Formula & Symmetry & Case & Method & Remark & Result & experiment \\
\hline
GeSiO4 & P21/c & (010) surface, 4.4 Å film & revPBE+D3 & - & calculated direct gap E$_{g}$,dir 3.091 eV & - \\
hexagonal MoNbS$_{2}$Se$_{2}$ & P$\bar{6}$m2 & neutral Mo vacancy, 24-atom simulation cell & rev-vdW-DF2 & - & D(E) averaged from about 0.4 eV below to about 0.4 eV above E$_{F}$ 0.711 states/eV per atom & - \\
MgO & Fm-3m & neutral O vacancy, 32-atom cell & DFT-PBEsol & - & average outward relaxation of the first-neighbor shell around the defect 0.013 Å; maximum host-atom displacement 0.013 Å & - \\
monoclinic MoWTe$_{4}$ & Pm & neutral Te on the Mo site (site 2 of 2), 24-atom simulation cell & rVV10 & - & D(E) averaged from about 0.4 eV below to about 0.4 eV above E$_{F}$ 0.382 states/eV per atom & - \\
orthorhombic CoScSi & Pnma & (0 1 0) surface plane, 5.9 Å thin film & DFT-PBEsol & - & E$_{vac}$ − E$_{F}$ 4.2 eV & - \\
trigonal AlGa$_{3}$In$_{2}$N$_{6}$ & P3m1 & - & RPBE & - & calculated max. energy gap near E$_{F}$ 0.665 eV; calculated gap between the highest occupied and lowest unoccupied levels 0.665 eV & - \\
L21 SnCo$_{2}$Ti & - & (1 1 0) surface plane, 6.4 Å thin film & DFT-r2SCAN & doubtful: it includes the strain energy of another functional's geometry & surface formation energy 2.0 J/m2 & - \\
Pd & - & (1 1 1) surface plane, 6.8 Å thin film & EAM (force field) & - & surface formation energy 1.2 J/m2 & Pd (fcc, Fm-3m): mean surface energy = 2.1 J/m² \\
monoclinic ZrHfS$_{4}$ & P2/m & freestanding sheet, 1 layer thick & PET-MAD-S 1.6+D3(BJ) (machine-learned potential) & - & E$_{form}$ -1.8 eV per atom & - \\
YScTa2O8 & P2 & P substituting for O (next to 1 Ta), 1 in 16 & DFT-PBE & - & substitution energy E$_{sub}$ 7.3 eV & - \\
α-Si$_{3}$N$_{4}$ & - & Ga replacing Si (site 2 of 2), substitution level 1/12 & r2SCAN+rVV10 & doubtful: it includes the strain energy of another functional's geometry & substitution energy E$_{sub}$ 3.9 eV & - \\
BaCl$_{2}$ & - & thin film exposing the (001) face, ~9 Å thick, outermost Cl replaced by F & DFT-PBEsol & - & E$_{vac}$ − E$_{CBM}$ 1.2 eV & - \\
rhombohedral Bi$_{2}$Ag$_{2}$SeS$_{3}$ & R$\bar{3}$m & - & PET-OMat-S (machine-learned potential) & doubtful: the cell and its end members may not have kept one structure & alloy formation enthalpy from the R$\bar{3}$m parent compounds AgBiSe$_{2}$ and AgBiS$_{2}$ 6.871 meV/atom & - \\
hexagonal InS & P6$_{3}$/mmc & freestanding sheet, 3-layer stack & DFT (LDA) & - & calculated direct gap E$_{g}$,dir 1.060 eV & bulk InS (orthorhombic, Pnnm): smallest direct gap = 2.58 eV (single crystal, 10 K, optical absorption) \\
Ge$_{3}$H & - & freestanding sheet, outermost H replaced by Br & WC & - & E$_{vac}$ − E$_{CBM}$ 5.2 eV & - \\
Ni$_{3}$CoSi$_{4}$ & - & thin film exposing the (100) face, approximately 8 Å thick, indexed in the ordered unit cell, with Al on the outermost Si sites & DFT-PBE & - & average nearest-neighbor distance 2.300 Å; thickness t measured between outermost atomic centres 6.967 Å; nearest-neighbour distance from a substitution site to the rest of the slab 2.418 Å & - \\
monoclinic SnGeO$_{4}$ & P2 & - & r2SCAN+D3(BJ) & doubtful: it includes the strain energy of another functional's geometry & E$_{form}$ -1.6 eV per atom & - \\
cubic FeNbSb & F$\bar{4}$3m & neutral Fe vacancy, 24-atom simulation cell & DFT-PBE & doubtful: the moment doesn't fit the electron count, so bands are partly filled on this k-mesh & net spin magnetization integrated over the cell 1.699 μB; maximum local spin moment 0.202 μB & - \\
alpha-GeTe & R3m & (11-20) surface, 8.4 Å film & HSE06@PBE & - & E$_{vac}$ − E$_{CBM}$ 3.9 eV & GeTe (R3m): electron affinity = 4.2 eV (2e+20 carriers per cm³, from Al-Al2O3-GeTe junction, tunnelling) \\
MoB4 & Immm & (110) surface, 5.1 Å film & DFT (LDA) & - & D(E) averaged from about 0.2 eV below to about 0.2 eV above E$_{F}$ 0.398 states/eV per atom & - \\
monoclinic B$_{4}$N$_{3}$P & Cm & (0 1 0) surface plane, 4.1 Å thin film & DFT-PBEsol & - & valence band maximum below the vacuum level 6.2 eV & - \\
tetragonal LiSbSe$_{2}$ & I4$_{1}$/amd & - & DFT-PBEsol & - & ρ$_{calc}$ 5.317 g/cm³; average nearest-neighbor distance 2.798 Å; lattice parameter a 5.597 Å; c-axis lattice parameter 11.43 Å; avg. distance from Se to its 6 NNs 2.818 Å & - \\
cubic TiZr$_{3}$C$_{4}$ & Pm$\bar{3}$m & neutral C vacancy (next to 6 Zr), 32-atom simulation cell & DFT-r2SCAN & - & D(E) averaged from about 0.4 eV below to about 0.4 eV above E$_{F}$ 0.184 states/eV per atom & - \\
Ba2N & R-3m & (10-11) surface, 13.4 Å film & AM05 & - & D(E) averaged from about 0.2 eV below to about 0.2 eV above E$_{F}$ 0.440 states/eV per atom & - \\
BiSbTe3 & R3m & sheet, 1 layer & PBE+D3(BJ) & - & calculated band gap 0.8 eV & - \\
TiWRu2 & P4/mmm & (110) surface, 8.4 Å film & DFT-PBE & - & E$_{vac}$ − E$_{F}$ 4.6 eV & - \\
Zr$_{2}$CS MAX phase & - & Cl replacing S, substitution level 1/8 & DFT-r2SCAN & - & lattice parameter a 3.429 Å; c-axis lattice parameter 12.24 Å; average nearest-neighbor distance at the 6-coordinate dopant site 2.756 Å; per-atom volume change ΔV/V$_{0}$ 0.351 % & - \\
BN & - & C replacing N in a sheet, x_C = 25% & DFT-PBE & - & thickness t measured between outermost atomic centres 0.000 Å; average nearest-neighbor distance at the 3-coordinate dopant site 1.514 Å; relative change in area per atom 4.006 % & - \\
trigonal VSeTe & P$\bar{3}$m1 & freestanding sheet, 4-layer stack & PBE+D3(BJ) & - & net spin moment 0.3 μB/atom & - \\
rhombohedral MnS & R$\bar{3}$m & neutral Mn vacancy, supercell size: 28 atoms, chemical potential limit: S-rich & DFT-PBEsol & doubtful & formation energy -0.5 eV & - \\
B3 AlP & - & neutral H at an interstitial site, 54-atom simulation cell & DFT-PBE & - & calculated max. energy gap near E$_{F}$ 1.542 eV; calculated gap between the highest occupied and lowest unoccupied levels 0.000 eV & undoped AlP (cubic, F-43m): band gap = 2.42 eV \\
monoclinic Pb$_{2}$O$_{3}$ & P2$_{1}$/c & (0 1 0) surface plane, 11.5 Å thin film & DFT-r2SCAN & - & valence band maximum below the vacuum level 5.3 eV & - \\